Formula & Symmetry & Case & Method & Cell volume per atom [Å^3/atom] & experiment \\
\hline
cubic BaZrO3 & Pm-3m & +1% biaxial strain in the (110) plane & GGA-PBE & 15.5 & unstrained BaZrO3 (Pm-3m): volume = 14.73 Å³/atom (diffraction) \\